At the PET-OMat-S (machine-learned potential) level, zinc blende SnSi (Pmm2 order with 100% unlike pairs) shows a mean atomic volume of 28.0 Å³/atom.

At the WC level, ScInN2 (P-1) shows a mean atomic volume of 12.1 Å³/atom.

At the DFT (PBE) level, NbTiSi2 (Cmmm) shows a mean atomic volume of 15.3 Å³/atom.

According to PET-OMAD-S (machine-learned potential), GeC (R-3m) has a mean atomic volume of 12.2 Å³/atom.

When unstrained Ga2O3 (C2/m) is measured, the volume is 10.44 Å³/atom (273 K, diffraction). According to DFT (PBEsol), gallium(III) oxide (R-3) (+2.4% uniaxial strain along [0001]) has a mean atomic volume of 10.3 Å³/atom.

At the PET-MAD-S 1.6 (machine-learned potential) level, CdZnS2 (P3m1) shows a mean atomic volume of 22.4 Å³/atom.

According to PET-MAD-S 1.6 (machine-learned potential), TaVN2 (P-6m2) (+1.2% biaxial strain in the (10-10) plane) has a mean atomic volume of 9.9 Å³/atom.

As measured, HfSi2 (Cmcm) has a volume of 16.23 Å³/atom (diffraction). At the PET-MAD-S 1.6 (machine-learned potential) level, C49 HfSi2 (Cmcm) shows a mean atomic volume of 16.1 Å³/atom.

According to DFT (PBEsol), La6CdInC2 (P4/mmm) has a mean atomic volume of 27.5 Å³/atom.

According to LAK, PdAuSn2 (P-3m1) has a mean atomic volume of 22.9 Å³/atom.

In experiments on NbRh3 (Pm-3m) at ambient pressure, the volume is 14.43 Å³/atom (diffraction). According to DFT (PBEsol), NbRh3 (Pm-3m) (at 7.5 GPa) has a mean atomic volume of 13.9 Å³/atom.

According to rev-vdW-DF2, WMoSeSTe2 (P3m1) has a mean atomic volume of 22.0 Å³/atom.

According to r2SCAN meta-GGA, TaVSi4 (P6222) has a mean atomic volume of 13.6 Å³/atom.

At the r2SCAN meta-GGA level, In4PAs2Sb (I-42m) shows a mean atomic volume of 29.1 Å³/atom.

According to MACE-MPA-0 (machine-learned potential), Hf4CN3 (I4/mmm) (at 8 GPa) has a mean atomic volume of 11.5 Å³/atom.

According to PET-MAD-S 1.6 (machine-learned potential), Ge5Si3 (Cm) has a mean atomic volume of 21.8 Å³/atom.